Simulation summary

| formula | space group | system | theory | remark | cell volume per atom [Å^3/atom] | experimental value |
|---|---|---|---|---|---|---|
| double perovskite NaBa2OsO6 | - | - | DFT (r2SCAN) | - | 14 | volume = 14.23 Å³/atom (diffraction) |
| SrV0.5Ge0.5O3 | Pm-3m | random mixed crystal | r²SCAN+U | - | 11 | - |
| Gd0.25Dy0.75VO3 | Pnma | random mixed crystal | r²SCAN+U | - | 11 | - |
| CuGa(Te0.25S0.75)2 | I-42d | random mixed crystal | r²SCAN+rVV10 | - | 20 | - |
| Ba2Mn3As2O2 | I4/mmm | - | DFT (r2SCAN) | - | 20 | - |
| Sc2Te1.5Se1.5 | Fddd | random mixed crystal | r²SCAN+rVV10 | - | 27 | - |
| Tl3SnCl7 | Cm | - | r²SCAN+rVV10 | - | 31 | - |
| Al3Ge | Pm-3m | - | DFT (r2SCAN) | - | 17 | - |
| Ni0.75Mg0.25Ta2O6 | P42/mnm | random mixed crystal | r²SCAN+U | - | 11 | - |
| ordered GaAs0.25P0.75 | P-43m | - | DFT (r2SCAN) | - | 21 | - |
| Ca2FeReO6 | P21/c | - | DFT (r2SCAN) | - | 11 | - |
| Pt0.952Nb0.048Se2 | P-3m1 | random mixed crystal | r²SCAN+rVV10 | - | 22 | - |
| gamma-Y2Si2O7 | - | - | DFT (r2SCAN) | - | 13 | Y2Si2O7 (C2/m): volume = 12.92 Å³/atom (280 K, diffraction) |
| SrPtIn6 | P4/mmm | - | DFT (r2SCAN) | - | 26 | - |
| Ba3Ga4O9 | P-1 | - | DFT (r2SCAN) | - | 17 | - |
| RbLiPbS2 | C2/m | - | r²SCAN+rVV10 | - | 28 | - |
| (Bi0.875Ir0.125)2Te3 | R-3m | random mixed crystal | r²SCAN+rVV10 | - | 34 | - |
| (Ba0.125Sr0.875)2SiO4 | Pnma | random mixed crystal | DFT (r2SCAN) | The cell didn't keep the structure that is given, since the atoms of one kind of site moved 0.35 Å together, so its values are those of a distorted form | 14 | - |
| La2Sc2Sn2O | I4/mmm | - | DFT (r2SCAN) | - | 24 | - |
| ordered ZnSe0.5S0.5 | P-4m2 | - | DFT (r2SCAN) | - | 21 | - |
| Mo2SbS2 | P21/m | - | DFT (r2SCAN) | - | 19 | volume = 18.68 Å³/atom (diffraction) |
| Zr(S0.936O0.064)2 | P-3m1 | random mixed crystal | r²SCAN+rVV10 | - | 23 | - |
| Ba2SrPt | Cmcm | - | r²SCAN+rVV10 | - | 41 | - |
| Cu2Hg0.5Mn0.5SiSe4 | Pmn21 | random mixed crystal | DFT (r2SCAN) | - | 22 | - |
| WC-type NbN | - | - | DFT (r2SCAN) | - | 11 | volume = 10.44 Å³/atom (diffraction) |
| Sr2V0.267Fe0.733O4 | I4/mmm | random alloy | r²SCAN+U | - | 13 | - |
| AlGaP (Al content 89.2%) | F-43m | random mixed crystal | DFT (r2SCAN) | - | 21 | - |
| α-FeP4 | P21/c | - | DFT (r2SCAN) | - | 14 | FeP4 (C2221): volume = 14.13 Å³/atom (diffraction) |
| BaBiBS4 | C2/m | - | DFT (r2SCAN) | - | 26 | volume = 24.76 Å³/atom (293 K, diffraction) |
| Ru0.5Ni0.5Si | P213 | random mixed crystal | DFT (r2SCAN) | Its Ni was calculated without spin, though such an ion may have a moment. In our three tests the state with spin was the lower, so these values may be a wrong state's | 12 | - |
| NbO2 | P21/c | - | DFT (r2SCAN) | - | 12 | NbO2 (I41/a): volume = 11.68 Å³/atom (diffraction) |
| Y3Cu4Si4 | Immm | - | DFT (r2SCAN) | - | 17 | - |